First-principles data

Pb5C2Ge3 [R3m] (at 4 GPa) was studied in DFT-LDA, where its volume per atom equals 22.9 Å³/atom.
Mn5Ni [P-62m] was studied in MEAM (force field), where its bulk modulus B0 equals 141 GPa.
AlGa2N2P [P3m1] was studied in SCAN (remark: doubtful: it includes the strain energy of another functional's geometry), where its formation energy equals -0.56 eV/atom.
Within DFT (PBEsol), In3Hg2Li3Te8 [P-4] is found to have a C13 of 25.12 GPa, a C33 of 40.55 GPa, a C44 of 15.72 GPa, a Poisson's ratio (Voigt–Reuss–Hill average) of 0.331, a polycrystalline longitudinal sound velocity of 2.793 km s⁻¹ and a polycrystalline shear wave velocity of 1.405 km s⁻¹.
Within HSE12, PtIrCaSi2 [I-4m2] is found to have a lowest Γ-point phonon frequency excluding acoustic modes (imaginary reported as negative) of 111.8 1/cm.
Within optB88-vdW, wurtzite CdS [P63mc] is found to have a calculated minimum direct band gap of 0.990 eV. Experiment gives it a band gap of 2.42 eV (bulk).
Within r2SCAN+SOC, SnCsFBr2 [P21/m] (P = 3 GPa) is found to have a calculated minimum direct band gap of 3.178 eV.
YGa3N4 [I-42m] (on the lattice of InGa3N4) was studied in DFT (r2SCAN), where its mean nearest-neighbour distance equals 1.969 Å and its avg. NN distance at the Y site (4 neighbors) equals 2.191 Å.
Within hybrid DFT (HSE06), B1 ZnO (under uniaxial strain of -0.5% in the [001] direction) is found to have a volume per atom of 9.8 Å³/atom. When unstrained ZnO (P63mc) is measured, the volume is 11.80 Å³/atom (diffraction).
V2HfO4 [I41/amd] was studied in DFT (PBEsol) (remark: without LO-TO splitting), where its highest-frequency Γ mode without LO–TO splitting equals 671 1/cm.
Within PBEsol+D3, ZnHg2SeTe2 [I-4m2] is found to have a formation energy of -0.20 eV/atom.
V2HfN [P4/nmm] was studied in DFT (r2SCAN), where its formation energy equals -0.97 eV/atom.
Within DFT (PBEsol), AuBa2O3 [Immm] is found to have a volume per atom of 17.9 Å³/atom.
Be4HgCdS6 [P3m1] was studied in hybrid DFT (HSE06), where its lowest Γ-point phonon frequency excluding acoustic modes (imaginary reported as negative) equals 25.30 1/cm.
IrY [P63/mmc] was studied in optB88-vdW, where its formation energy equals -0.85 eV/atom. When IrY (phase not stated) is measured, the formation enthalpy is -132 kJ/mol (298 K, high temperature calorimetry).
LaYSc2Au4Al4 [C2/m] was studied in hybrid DFT (HSE06), where its calculated band-gap energy equals 0.00 eV.